## YZrNi4Al2 in P-6m2
r2SCAN results
electrical resistivity at 300 K: 26 micro-ohm cm

## Ti4ZrC4 in I4/m
HSE06 results
N(E) within ~0.2 eV of EF: 0.211 states/eV per atom

## IrRh2Zn in I4/mmm
PBEsol results
elastic modulus C13: 212.2 GPa
elastic modulus C33: 391.9 GPa
elastic modulus C44: 157.9 GPa
Drude plasma energy ħω_p averaged over directions: 4.779 eV
free-carrier plasma energy in the ab plane: 5.166 eV
bare c-axis plasma frequency ωp,c: 3.892 eV

## MgHgO2 in R-3m, +2.4% uniaxial strain along [0001], other dimensions held
r2SCAN results
nearest-neighbor distance averaged over all atoms: 2.049 Å
maximum first-shell bond length around oxygen: 2.134 Å

## Ca4PbTe5 in I4/mmm, +1.8% shear strain between [100] and [001]
r2SCAN results
lowest zone-center optical phonon frequency (negative if imaginary): 29.14 1/cm

## Cu3AsS4 in P-43m
HSE06 results
E_f: -0.3 eV/atom
lab value: Cu3AsS4 (phase not stated): formation enthalpy -0.2231 eV/atom (298 K, EMF)

## PtSeBr2 in P21/m
TPSS results
electron band mass: 0.52 m_e

## LuAuO in P4/nmm
SevenNet-l3i5+D3(BJ) (machine-learned potential) results
elastic modulus C44: 11.23 GPa
Hill-averaged Poisson ratio: 0.397
longitudinal wave velocity of the polycrystalline aggregate: 3.150 km/s
vt (polycrystal): 1.300 km/s
elastic Debye temperature θD: 172.4 K

## strontium monotelluride (SrTe) in P63/mmc, -1.2% uniaxial strain along [11-20]
r2SCAN+D3(BJ) results
calculated Eg (direct): 2.432 eV
lab value: unstrained SrTe (Fm-3m): smallest direct gap 3.6 eV (optical spectroscopy)

## NbV3Au4 in I4/mmm
PBEsol+SOC results
remark: doubtful: the run may have ended in a false, metastable or unconverged electronic or spin state
magnetic moment: 0.0 μB per atom

## Ag2GeS2Te in Cmc21, +4.5% shear strain between [010] and [001]
HISS results
remark: without LO-TO splitting
top zone-centre optical mode: 428 1/cm

## Pb2Se3S in Fmm2
PBEsol results
E_f: -0.3 eV/atom

## CaCdZn2S4 in Amm2
r2SCAN results
ε(0): 9

## Rb4HClBr2 in P2/m, -3% uniaxial strain along [001]
HSE06 results
cell volume per atom: 37 Å³/atom

## Ti2SnSe6 in P-3m1
r2SCAN+D3(BJ) results
cell volume per atom: 23 Å³/atom

## SrTa2S5O in Cm, +1% uniaxial strain along [001]
r2SCAN results
maximum first-shell bond length around sulfur: 2.505 Å
mean lateral strain ε_lat: -0.206 %

## K2H6GeO6 in R-3, on the lattice of K2H6PbO6
PBEsol results
remark: doubtful: it relaxed to a cell whose proportions differ from the given one's by over 8%
ε(0): 8

## MnFeInGa in Pmmm
HSE06 results
lowest zone-center optical phonon frequency (negative if imaginary): 96.01 1/cm

## Ga2S2Se in I41md
LDA results
cell volume per atom: 24 Å³/atom

## Zr2InN in R-3m
WC results
N(E) within ~0.2 eV of EF: 0.449 states/eV per atom
average Fermi velocity: 3.638 10⁵ m/s

## As3AlN3Sb in Cm
PBEsol results
E_f: 0.2 eV/atom

## moly disulfide (MoS2) in P63mc
r2SCAN+rVV10 results
calculated band-gap energy: 0.0 eV

## InGa2AlAs4 in I-4
PBEsol results
cell volume per atom: 24 Å³/atom

## Nb2VB4 in Immm
PET-OMAD-S (machine-learned potential) results
cell volume per atom: 10 Å³/atom